DFT results

C5H7N11O6 (P-1), at 1 GPa by r2SCAN+D3(BJ) → calculated smallest direct gap 1.970 eV
Au2AgCo2Zn2 (C2/m) by PET-OMat-S (machine-learned potential) → shear modulus (Hill average) 25.95 GPa, Young's modulus (Hill average) 72.53 GPa, Poisson's ratio (Hill average) 0.398, longitudinal speed of sound in a polycrystal 3.561 km/s, transverse speed of sound in a polycrystal 1.469 km/s, elastic Debye temperature 201.6 K
FeGa2S4 (P-3m1), spins alternating (10-10) planes by SOGGA11 (remark: doubtful: it includes the strain energy of another functional's geometry) → energy relative to the ferromagnetic start 13.68 meV per Fe atom
cubic perovskite BaMoO3 (Pm-3m, cubic) by PBEsol → formation energy -2.52 eV per atom [measured: formation enthalpy = -1228 kJ/mol (cubic perovskite, powder, 298.15 K, oxygen bomb calorimetry)]
NiTi2Zn5 (I4/mmm, tetragonal), under biaxial strain of -1% in the (110) plane by r2SCAN → lattice constant a 3.881 Å, lattice constant c 14.64 Å, density 7.253 g/cm³, mean distance to the nearest neighbour 2.601 Å, shortest distance from Zn to its first shell of neighbours 2.567 Å, longest distance from Zn to its first shell of neighbours 2.841 Å
IrSn2 (Fm-3m, cubic), under biaxial strain of +0.75% in the (110) plane by HSE12s → calculated band gap 0.00 eV [measured: unstrained IrSn2 (Fm-3m): band gap = 0 eV (a metal, no gap)]
C11H17NO3 (P1, triclinic) by rVV10 → longest distance from O to its first shell of neighbours 1.452 Å
MnCo2Fe9 (P4/mmm) by PBEsol (remark: doubtful; without LO-TO splitting) → highest zone-center phonon frequency 287 cm⁻¹
BiNiPd6 (P4/mmm, tetragonal) by LDA → net magnetic moment 0.15 μB per atom
Co2Cu3NiRu (Fmm2, orthorhombic), I4mm-ordered, unlike-pair fraction 40% by r2SCAN → net magnetic moment 0.65 μB per atom
CoNi2PtSi5 (Imm2, orthorhombic) by vdW-DF-cx → density of states within about 0.2 eV of the Fermi level 0.391 states/eV per atom
AgCdPS4 (I-4, tetragonal) by SevenNet-0 (machine-learned potential) → volume 25.1 Å³ per atom
MgTe (Fm-3m, cubic) by LDA → volume 24.9 Å³ per atom [measured: MgTe (P63mc): volume = 32.42 Å³/atom (diffraction)]
C2CrN2Nb3 (P3m1, trigonal), AFM, alternating (10-10) planes by PBEsol → density of states within about 0.4 eV of the Fermi level 0.522 states/eV per atom, largest spin moment on one atom 0.789 μB, energy relative to the ferromagnetic start -36.14 meV per Cr atom
AlBi2GaN5Sc (Cm, monoclinic) by HSE06 → calculated band gap 0.47 eV
Np3Se4 (I-43d), +2.4% uniaxial strain along [001] by PBEsol → net magnetic moment 1.86 μB per atom
Fe3Ni2 (P4/mmm, tetragonal) by rev-vdW-DF2 → net magnetic moment 1.67 μB per atom [measured: Fe0.6Ni0.4 (alloy, Fm-3m): saturation moment per atom = 1.78 μB (magnetisation)]
Pb2TeS (P4/mmm) by SCAN → volume 30.6 Å³ per atom
As2Lu3Se (P-3m1, trigonal) by r2SCAN → calculated band gap 0.00 eV
As2Ge2Te5 (P-3m1, trigonal), uniaxial strain ∥ [0001]: +1.5% by B3LYP → calculated smallest direct gap 1.138 eV
CsNaPdSe2 (Imm2, orthorhombic) by PBEsol → formation energy -0.79 eV per atom
HfNbS8Zr2 (I4/mmm, tetragonal) by PBEsol+DMFT → largest lasting moment of a d shell in the paramagnet 1.369 μB, largest instantaneous moment of a d shell 2.000 μB, mass enhancement of the quasiparticles 2.472
Cu2MnS4Sn (Fmm2, orthorhombic) by PBEsol+DMFT → largest lasting moment of a d shell in the paramagnet 4.688 μB, largest instantaneous moment of a d shell 4.723 μB
Mg2Mn2S3Te (Cm, monoclinic), parallel spins by LDA → largest spin moment on one atom 4.538 μB
BiPd2Te (P-6m2, hexagonal), uniaxial strain ∥ [1-100]: -2.4% by PBEsol → density of states within about 0.2 eV of the Fermi level 0.501 states/eV per atom, mean Fermi velocity 5.965 10⁵ m/s, energy relative to the unstrained cell 2.157 meV/atom, uniaxial stress, positive in tension -1.341 GPa
O4Se2V3 (P3m1, trigonal) by HSE06+D3(BJ) (remark: doubtful) → formation energy -1.49 eV per atom
MgHfSi2O7 (C2) by r2SCAN → formation energy -3.32 eV per atom
Cd3Se2Sn2Te3 (C2/m, monoclinic), under biaxial strain of +1.5% in the (001) plane by r2SCAN-L → calculated band gap 0.00 eV
AsMn3 (P6_322, hexagonal) by PBEsol+SOC (remark: not the ground state) → calculated band gap 0.00 eV
Ge3Se8Sr2 (C2/m, monoclinic), pressure: 4 GPa by LDA → density of states within about 0.4 eV of the Fermi level 0.325 states/eV per atom
BiO2 (C2/c, monoclinic), under biaxial strain of +2% in the (001) plane by r2SCAN → energy relative to the unstrained cell 5.421 meV/atom, mean in-plane stress, positive in tension 3.208 GPa
X2-O5Sc2Si by r2SCAN → calculated band gap 5.05 eV